Within PET-OMAD-S+D3(BJ) (machine-learned potential), BiSbSe2Te (space group R3m) (remark: without LO-TO splitting) is found to have a highest zone-center phonon frequency of 183 cm⁻¹. In experiments on it, the highest zone-centre phonon is 186.6 cm⁻¹ (5 K, polarised Raman scattering).

Within rigid-ion Morse (force field), BST50 (space group Amm2) (uniaxial [001] strain of +0.75%) (remark: doubtful) is found to have an energy relative to the unstrained cell of 0.313 meV/atom and a uniaxial stress, positive in tension of 1.048 GPa.

Within AM05, γ-titanium aluminide (space group P4/mmm) is found to have a formation energy of -0.41 eV per atom. Measurements on it find a formation enthalpy of -72.7 kJ/mol.

Within r²SCAN, Li18Si3Ge5 (space group P3m1) (remark: doubtful: it includes the strain energy of another functional's geometry) is found to have a formation energy of -0.33 eV per atom.

Within LDA, In3Ni2 (space group P-3m1) ((0001) biaxial strain, ε = +1%) is found to have a density of states within about 0.2 eV of the Fermi level of 0.344 states/eV per atom and a mean in-plane stress, positive in tension of 2.149 GPa.

Cd5ZnS5Se (space group P2) (-3% uniaxial strain along [001]) was studied in r²SCAN, where its longest distance from Zn to its first shell of neighbours equals 2.361 Å and its mean transverse strain equals 1.252 %.

Mo4W (space group Fmmm) ((001) biaxial strain, ε = +2%) was studied in EAM (force field), where its energy relative to the unstrained cell equals 17.32 meV/atom and its mean in-plane stress, positive in tension equals 8.510 GPa.

Within PET-OMat-S (machine-learned potential), Rh6ScC2S2 (space group Pm) is found to have a volume of 13.8 Å³ per atom.

rutile magnesium fluoride (in the FeF2 lattice) was studied in PBEsol, where its bulk modulus equals 70 GPa. Measurements on unstrained MgF2 (rutile, P42/mnm) find a bulk modulus of 100.93 GPa (polycrystal, 298 K, adiabatic, ultrasonic pulse).

Cd3S2Se (space group P3m1) ((0001) biaxial strain, ε∥ = -3%, ε⊥ = 0) was studied in PET-MAD-S 1.6+D3(BJ) (machine-learned potential), where its lowest optical phonon at the zone centre (negative if imaginary) equals 21.74 cm⁻¹.

Within PBEsol, a 2D sheet of Ga3Al5Te4Se4 (-0.8% equibiaxial in-plane strain) is found to have an energy relative to the unstrained cell of 1.290 meV/atom and a mean in-plane stress, positive in tension of -0.682 N/m.

SnHfTe2Se2 (space group C2) (+1.5% [100] uniaxial strain, lateral dimensions fixed) was studied in r²SCAN (remark: doubtful), where its hole mass (harmonic mean over directions) equals 0.731 m_e.

SnRe2TaSe3S5 (space group P3m1) was studied in PBE+D3(BJ), where its density of states within about 0.4 eV of the Fermi level equals 0.590 states/eV per atom, its spin polarisation near the Fermi level equals 2.41 % and its largest spin moment on one atom equals 0.177 μB.

Within PBE, ScSr2SbO6 (space group I4/m) (in the Sr2GaSbO6 lattice) is found to have a mean electron effective mass of 0.59 electron masses.

HfSnSiO6 (space group P2) was studied in PBE, where its calculated band gap equals 3.71 eV.

Within PBEsol, Al2InP3 (space group P3m1) ((0001) biaxial strain, ε = -3.6%) is found to have a lowest optical phonon at the zone centre (negative if imaginary) of 58.82 cm⁻¹ and a mean electronic relative permittivity of 9.029.

MgSiSb2 (space group Pna2_1) was studied in PBEsol, where its hole mass (harmonic mean over directions) equals 0.198 m_e.

RuTiBa2O6 (space group P4/mmm) (external pressure of 6 GPa) was studied in PBE, where its lattice constant a equals 3.975 Å, its lattice constant c equals 8.020 Å, its density equals 6.809 g/cm³, its mean distance to the nearest neighbour equals 2.148 Å, its shortest distance from Ba to its first shell of neighbours equals 2.811 Å and its longest distance from Ba to its first shell of neighbours equals 2.833 Å.

B2AsSb (space group R3m) was studied in PBE+D3(BJ), where its calculated band gap equals 0.67 eV.

SnGe3S2Se2 (space group Imm2) was studied in PBE, where its formation energy equals -0.24 eV per atom.

ScMgS2I (space group I-4m2) ((001) biaxial strain, ε = +0.75%) was studied in PBEsol, where its volume equals 26.4 Å³ per atom.

Within SCAN, B2 MnPd (space group Pm-3m) (+1.5% biaxial strain in the (001) plane, other dimensions held) is found to have a density of states within about 0.4 eV of the Fermi level of 0.479 states/eV per atom.

Within r²SCAN, BiTaCl8 (space group P2) is found to have a hole mass (harmonic mean over directions) of 1.813 m_e.

Within RPBE, Ti2ZrHf3N6 (space group Pm) ((001) biaxial strain, ε = -0.75%) is found to have a density of states within about 0.4 eV of the Fermi level of 0.364 states/eV per atom.

Within Stillinger-Weber (force field), Cd5SeTe4 (space group Imm2) is found to have a bulk modulus of 44 GPa.

Within PET-OMat-S (machine-learned potential), Cu2LiP2 (space group I4/mmm) (uniaxial [001] strain of -1.2%) is found to have an energy relative to the unstrained cell of 1.150 meV/atom and a uniaxial stress, positive in tension of -2.100 GPa.

YSc2AlN4 (space group P2/m) was studied in PBE, where its formation energy equals -1.51 eV per atom.

γ-cuprous bromide (space group F-43m) ((111) biaxial strain, ε = +1%) was studied in HSEsol, where its calculated band gap equals 2.00 eV. As measured, unstrained CuBr (zinc blende, F-43m) has a band gap of 3.07 eV (0 K, direct).

Zr2PbSrS6 (space group Pmm2) was studied in PBEsol, where its volume equals 24.9 Å³ per atom.

Within PBEsol, TaBiBa2O6 (space group R-3) is found to have a volume of 15.7 Å³ per atom.

TiHfBaEuO6 (space group F-43m) was studied in LAK, where its net magnetic moment equals 0.70 μB per atom.

InB2N2As (space group Cm) was studied in PBE, where its volume equals 16.9 Å³ per atom.